How well do first-principles methods describe K2Ge(IO3)6 (R-3)?

Volume: calculated: DFT (r2SCAN) 15.19 Å³/atom | expt.: 15.11 Å³/atom (diffraction)